Calculated properties

crystal; symmetry; system; theory; remark; result; experimental value
InTe; #187; neutral V_Te (site 1 of 2), 32-atom simulation cell; PBEsol+D3(BJ); -; computed energy separation between the highest filled and lowest empty states 0.048 eV; -
N2SiZn; #156; neutral N_Si, 36-atom simulation cell; GGA-PBE; -; greatest distance moved by any host atom 0.361 Å; -
Si2N2O; Cmc21; (110) surface, 9.4 Å film; r²SCAN; -; "⟨d_NN⟩ 1.647 Å; film thickness t from the outermost nuclear positions 7.792 Å; separation of the closest pair of atoms 1.597 Å"; -
Cl2Sr; -; (010)-oriented film, approximately 13 Å thick, with I on the outermost Cl sites; HSE; -; electron affinity (EA) 2.43 eV; -
LiMg7; #187; Cd_Mg (site 3 of 3), biaxial ε_∥ = +0.5% on (0001), doping level 1/21; GGA-PBEsol; -; substitutional energy -0.24 eV; -
NiPd(100); #12; slab thickness = 8.5 Å; LDA; doubtful: it includes the strain energy of another functional's geometry; specific surface energy 2.27 J m-2; -
BGaNP(11-20); #160; slab thickness = 9.6 Å; PET-OMAD-S+D3(BJ) (machine-learned potential); -; specific surface energy 1.86 J m-2; -
Ta2MoCo; Fm-3m; (110) surface, 4.5 Å film; GGA-PBE; -; computed band gap 0.00 eV; -
GeNi2Si; #26; -; GGA-PBE; -; "electronic DOS in a window of about ±0.2 eV centered on the Fermi energy 0.274 states/eV per atom; modulus of rigidity (Hill average) 70.40 GPa; Hill Young's modulus E_H 182.5 GPa"; -
Hg6SSeTe6Zn2; #160; -; MACE-MPA-0 (machine-learned potential); -; cell volume per atom 33.0 Å3/atom; -
Nb3W2C2N3; P3m1; neutral C vacancy (site 1 of 2), 40-atom cell, from the pure elements; GGA-PBE; -; formation enthalpy 3.12 eV; -
TiVGe2Si2; F222; (110) surface, 10.3 Å film; LDA; -; electronic DOS in a window of about ±0.2 eV centered on the Fermi energy 0.685 states/eV per atom; -
vacancy-ordered double perovskite Cl6Cs2Sn; -; -; PET-OMAD-S+D3(BJ) (machine-learned potential); -; cell volume per atom 28.2 Å3/atom; volume = 30.97 Å³/atom (diffraction)
Ti2CN; R-3m; (11-20) surface, 6.1 Å film; GGA-PBE; -; specific surface energy 3.11 J m-2; -
Bi2FeO6Sc; #146; Mn_Fe, on 1 of 4 sublattice sites; LDA; "not the ground state; doubtful: it includes the strain energy of another functional's geometry"; substitutional energy -1.01 eV; -
MoNTi; #109; -; vdW-DF-C09; doubtful: it includes the strain energy of another functional's geometry; formation enthalpy -1.14 eV per atom; -
LaLuO3(11-20); #156; slab thickness = 3.8 Å; GGA-PBE; -; computed band gap 2.92 eV; bulk LaLuO3 (perovskite, Pnma): optical gap = 5.6 eV
AsFe2S2Sb(010); #7; slab thickness = 5.8 Å; GGA-PBE; doubtful; electron affinity (EA) 4.53 eV; -
CN2Ta3; #155; Mo_Ta, on 1 of 12 sublattice sites; r²SCAN; -; "a-axis length 5.132 Å; unit-cell edge length c 8.603 Å; mean distance between the dopant and its 6 nearest neighbours 2.229 Å; volume change per atom -0.691 %"; -
Pb2AlNbO6; P4/mmm; neutral O vacancy (next to 2 Al), 30-atom cell, from the pure elements; SevenNet-l3i5+D3(BJ) (machine-learned potential); -; formation enthalpy 4.31 eV; -
Al3AuLa(100); #107; slab thickness = 4.4 Å; GGA-PBEsol; -; specific surface energy 1.37 J m-2; -
2H-SSeW; -; -; PET-OMAD-S+D3(BJ) (machine-learned potential); -; cell volume per atom 17.6 Å3/atom; -
S4TaW; -; La_Ta in a sheet, on 1 of 6 sublattice sites; GGA-PBEsol; -; "a-axis length 3.290 Å; lattice constant b 5.715 Å; geometric thickness (center to center of the outermost atoms) 3.176 Å; mean distance between the dopant and its 6 nearest neighbours 2.764 Å; relative variation of the area per atom 3.664 %"; -
β-ClNZr; -; 2D slab, 2-layer; PET-OMat-S+D3(BJ) (machine-learned potential); -; cleaving energy 0.29 J m-2; -
zircon-type HfO4Si(110); -; slab thickness = 9.4 Å; LDA; -; electron affinity (EA) 4.02 eV; -
Mo2P2O; R-3m; (0001) surface, 12.4 Å film; LDA; -; specific surface energy 1.09 J m-2; -
HfCu; Pm-3m; (110) surface, 6.8 Å film; GGA-PBEsol; -; electronic DOS in a window of about ±0.2 eV centered on the Fermi energy 1.369 states/eV per atom; -
SnSiO4; Cmmm; N substituting for O (3-fold site), 1 in 16; HSE; -; "computed energy separation between the highest filled and lowest empty states 2.609 eV; net spin magnetization integrated over the cell 1 μB; max. atomic spin moment m_s 0.594 μB"; -
La5Sb3; P63/mcm; Pb substituting for Sb, 1 in 12; GGA-PBE; -; electronic DOS in a window of about ±0.4 eV centered on the Fermi energy 1.058 states/eV per atom; -
BFe(001); #62; slab thickness = 7.9 Å; GGA-PBEsol; -; magnetic moment per atom 0.80 μB/atom; -
zinc blende GeSi(110); -; H-terminated 3.9 Å slab; r²SCAN; -; electron affinity (EA) 2.70 eV; -
Bi2S3Sb2Te3(010); #8; slab thickness = 6.2 Å; HSE; doubtful: the cell's symmetry or starting geometry may have kept it from a lower structure; computed band gap 0.63 eV; -